Formula, Space group, System, Theory, Remark, Result, observed
Hf4MgC2As, P-6m2, "+1.6% [0001] uniaxial strain, lateral dimensions fixed", DFT (LDA), -, density of states within about 0.2 eV of the Fermi level 0.619 states/eV per atom, -
C7H8N2O2, P-1, -, HSE06+D3(BJ), -, calculated band gap 3.50 eV, -
Ta2CSeTe, P3m1, -, r2SCAN+D3(BJ), -, lattice constant a 3.364 Å; lattice constant c 9.333 Å; density 10.54 g/cm³; mean distance to the nearest neighbour 2.430 Å, -
LaZn3Al, I4mm, external pressure of 4 GPa, DFT (r2SCAN), -, volume 18.8 Å³ per atom, -
Ni6AlGaSi4, P6/mmm, -, rVV10, -, density of states within about 0.4 eV of the Fermi level 0.382 states/eV per atom, -
Ti2MoGe6, C222, -, hybrid DFT (HSE06), -, calculated band gap 0.00 eV, -
BaAuP, P-6m2, -, HLE17, -, density of states within about 0.2 eV of the Fermi level 0.027 states/eV per atom, -
Pb6H18F2N2Pd, C2/m, -, hybrid DFT (HSE06), -, calculated band gap 2.13 eV, -
GaAs, Cmcm, -, GFN1-xTB (tight binding), doubtful, volume 20.5 Å³ per atom, GaAs (F-43m): volume 22.59 Å³/atom (diffraction)
Sn3GeSi2, C2221, -, hybrid DFT (HSE06), -, density 4.865 g/cm³; mean distance to the nearest neighbour 2.609 Å; lattice constant a 6.044 Å; lattice constant b 18.13 Å; lattice constant c 6.043 Å, -
Hg4SSeTe2, I-4, +2.4% biaxial strain in the (100) plane, Stillinger-Weber (force field), -, volume 30.5 Å³ per atom, -
SnGe3Pb6, I-4m2, -, v2-sregTM, -, density of states within about 0.2 eV of the Fermi level 0.207 states/eV per atom, -
BiSF, Pnma, -, rev-vdW-DF2, -, volume 18.9 Å³ per atom, -
TaCoGe, F-43m, -, DFT (r2SCAN), -, volume 15.1 Å³ per atom, -
CuAg7, Fm-3m, "+2% biaxial strain in the (100) plane, other dimensions held", DFT (r2SCAN), -, "density of states within about 0.2 eV of the Fermi level 0.269 states/eV per atom; energy relative to the unstrained cell 9.413 meV/atom; mean in-plane stress, positive in tension 4.340 GPa", -
Ba4Mg8SnBiAs6, I-42m, -, GAM, -, calculated band gap 0.00 eV, -